First-principles data

At the DFT-PBEsol level, Sc10CoNi intermetallic in P-1, no. 2 shows an E_f of -0.12 eV atom⁻¹.
According to DFT-HSE06, MoB (molybdenum boride) in Pnma, no. 62 has an E_f of -0.50 eV atom⁻¹. Experiment gives MoB (phase not stated) a formation enthalpy of -21 kcal/mol (298 K).
At the SOGGA level, Ca4Au3Bi in R-3m shows an E_f of -0.71 eV atom⁻¹.
According to PET-OMat-S (machine-learned potential), ScCo2BSi in I4mm, no. 107 has an E_f of -0.68 eV atom⁻¹.
According to vdW-DF2, a sheet of TiNiSnS3 in P21/m (1 layer) has an E_f of -0.80 eV atom⁻¹.
At the r²SCAN+D3(BJ)+SOC level, Cs5HBr4 in I4/mmm, no. 139 (remark: doubtful: it includes the strain energy of another functional's geometry) shows an E_f of -1.78 eV atom⁻¹.
According to r²SCAN+rVV10, VSi2O6 in C2/c, no. 15 (remark: doubtful: it includes the strain energy of another functional's geometry) has an E_f of -2.86 eV atom⁻¹.
At the MACE-MPA-0 (machine-learned potential) level, a sheet of Y2GeCl2 in P-3m1 (1 layer) (remark: doubtful: it includes the strain energy of another functional's geometry) shows an E_f of -1.74 eV atom⁻¹.
At the DFT-PBEsol level, MgAuZn2 in I-4m2 shows an E_f of -0.26 eV atom⁻¹.
At the SevenNet-0 (machine-learned potential) level, Ba3CaPt6Cu2 intermetallic in R3m, no. 160 shows an E_f of -0.65 eV atom⁻¹.
According to PET-OMat-S (machine-learned potential), MgNi6Ge6 (magnesium nickel germanide) in P6/mmm, no. 191 has an E_f of -0.26 eV atom⁻¹.
According to PET-OMat-S (machine-learned potential), Ni8SiGe7 in R3, no. 146 has an E_f of -0.19 eV atom⁻¹.
At the DFT (LDA) level, Zr3TiSe8 (zirconium titanium selenide) in R-3m, no. 166 (remark: doubtful: it includes the strain energy of another functional's geometry) shows an E_f of -1.31 eV atom⁻¹.
According to DFT-r2SCAN, InMnVF6 (indium manganese vanadium fluoride) in P312, no. 149 has an E_f of -2.77 eV atom⁻¹.
According to PET-OMAD-S (machine-learned potential), NbW2Mo intermetallic in Fm-3m, no. 225 has an E_f of -0.03 eV atom⁻¹.
At the r²SCAN+SOC level, Ca4N2ClI in R-3m, no. 166 (remark: doubtful: it includes the strain energy of another functional's geometry) shows an E_f of -1.62 eV atom⁻¹.
At the mBEEF level, HfTiN2 in P63/mmc (remark: doubtful: it includes the strain energy of another functional's geometry) shows an E_f of -1.80 eV atom⁻¹.
According to DFT-r2SCAN, NbWPd2Si2 in P21/m has an E_f of -0.46 eV atom⁻¹.
At the DFT-r2SCAN level, BaTaNO2 in Imma, no. 74 shows an E_f of -2.68 eV atom⁻¹.
According to r²SCAN+D3(BJ)-ATM, In5Ga3Te4Se4 in Cm, no. 8 has an E_f of -0.49 eV atom⁻¹.
At the DFT-HSE06 level, K5LiAs2 (potassium lithium arsenide) in R-3m, no. 166 shows an E_f of -0.42 eV atom⁻¹.
According to DFT-PBEsol, cubic Mg2Si has an E_f of -0.15 eV atom⁻¹. Experiment gives it a formation enthalpy of -67 kJ/mol, or -0.23 eV/atom.
At the DFT (LDA) level, SnSi3C2Ge2 in Fmm2, no. 42 (remark: doubtful: it includes the strain energy of another functional's geometry) shows an E_f of 0.37 eV atom⁻¹.
According to WC, CuBiSF2 in Cmcm (remark: doubtful: it includes the strain energy of another functional's geometry) has an E_f of -1.31 eV atom⁻¹.
At the DFT (LDA) level, La4H3F9 in Cm, no. 8 (remark: doubtful: it includes the strain energy of another functional's geometry) shows an E_f of -3.42 eV atom⁻¹.
According to DFT (LDA), K2LiBP2 in C2/m, no. 12 has an E_f of -0.46 eV atom⁻¹.
At the MACE-MPA-0 (machine-learned potential) level, Rb4O8I3Cl in Imm2, no. 44 shows an E_f of -0.96 eV atom⁻¹.
According to r²SCAN+SOC, Mg2Pd intermetallic in I4/mcm, no. 140 (remark: doubtful: it includes the strain energy of another functional's geometry) has an E_f of -0.53 eV atom⁻¹.
At the SOGGA level, Ca2Cu3Zn intermetallic in P6_3/mmc, no. 194 (remark: doubtful: it includes the strain energy of another functional's geometry) shows an E_f of -0.09 eV atom⁻¹.
According to DFT-r2SCAN, Mg2Sc2Pd5Pt7 intermetallic in I-42m, no. 121 has an E_f of -0.80 eV atom⁻¹.
According to OFR2, Ca3LaAl8 intermetallic in R3m, no. 160 (remark: doubtful: it includes the strain energy of another functional's geometry) has an E_f of -0.40 eV atom⁻¹.
At the PBEsol+D3(BJ) level, Rb4AlIn5 intermetallic in I4mm, no. 107 (remark: doubtful: it includes the strain energy of another functional's geometry) shows an E_f of -0.06 eV atom⁻¹.